otavite (CCdO3) by r²SCAN → bulk modulus 106 GPa; vs lab value: bulk modulus 98 GPa (powder, 295 K, X-ray P-V data to 7.3 GPa)
NdBi2O4Cl (space group P4/mmm) by r²SCAN → maximum directional lattice thermal conductivity at 300 K from the Boltzmann transport equation with r2SCAN 8.00 W/m·K
AgMg2InS4 (space group Pmn21), temperature: 300 by r²SCAN+rVV10 → maximum directional lattice thermal conductivity at 300 K from the Boltzmann transport equation with r2SCAN 2.78 W/m·K, isotropic average of the lattice thermal conductivity tensor at 300 K without isotopic disorder (phonon Boltzmann equation, r2SCAN meta-GGA) 2.28 W/m·K, τ_4ph⁻¹/τ_tot⁻¹ for heat-carrying modes (r2SCAN-BTE, T = 300 K) 22.3 %, phonon mean free path at 50% cumulative lattice thermal conductivity at 300 K (BTE, r2SCAN) 53.0 nm, κ_lat along the a axis at 300 K from the phonon Boltzmann equation in r2SCAN 2.78 W/m·K, b-axis κl at T = 300 K obtained by solving the BTE with the r²SCAN functional 1.85 W/m·K
In2ZrSe3 (space group P21/m) by HSE06 → calculated band gap 0.37 eV
wurtz-stannite CdCu2S4Si by r²SCAN → electronic part of the relative permittivity at the r²SCAN level 6.75
Y2MgS3 (space group P-3m1) by r²SCAN → phonon-limited resistivity at 300 K along the most conductive direction (r2SCAN, with any spin-orbit correction) 37.78 μΩ-cm
In3Se2S2 (space group R-3m) by r²SCAN+rVV10 → elastic shear modulus 19 GPa, Young's modulus (Y) 50 GPa
Cu2ScTe4Y (space group P2/m) by r²SCAN+rVV10 → maximum acousto-optic figure of merit M2 for longitudinal waves 150.79 10⁻¹⁵ s³/kg, Brillouin figure (n⁷p²/ρv)_max 8204.5 10⁻⁹ m² s/kg, pressure coefficient of the mean refractive index 42.22 10⁻³ per GPa, highest photoelastic stress coefficient 50.86 per TPa
Hf2OZr (space group Cmmm) by r²SCAN → r2SCAN resistivity of a square wire of width 8 nm at 300 K 27.8 μΩ-cm
C49 HfSi2, compare: mixture by LDA → LDA equilibrium volume 15.51 Å³/atom, LDA formation energy -0.670 eV/atom; vs lab value: volume 16.23 Å³/atom (diffraction)
BaGeSe4Zn (space group Ama2) by r²SCAN → E_f -1.12 eV/atom
ordered AgGaSe1.5S0.5 (space group C2) by HSE06 → volume per atom 24.2 Å³/atom
orthorhombic As2BaZn2 by r²SCAN with independent particles and HSE06's gap → spread in the absorption edge across light polarizations 0.14 eV, independent-particle electronic dielectric constant 11.95, photovoltaic efficiency limit for an absorber thickness of 500 nm 13.0 %, absorption coefficient at 589 nm 13.20 per μm
Co3Fe2Ga (space group P-3m1) by r²SCAN, for the best-conducting or the mean polarisation (remark: above a zero of ε1 at 1.07 eV that is too damped to count) → lowest plasmon excitation energy (polarization-averaged or polarized along the best-conducting direction) 16.02 eV
Zr6N2H (space group Pnnm) by r²SCAN with the coupling to phonons → γ (r2SCAN) 18.34 mJ/(mol K²)
BaGa2O4 (space group P63) by HSE06 → magnetic moment per atom 0.00 μB/atom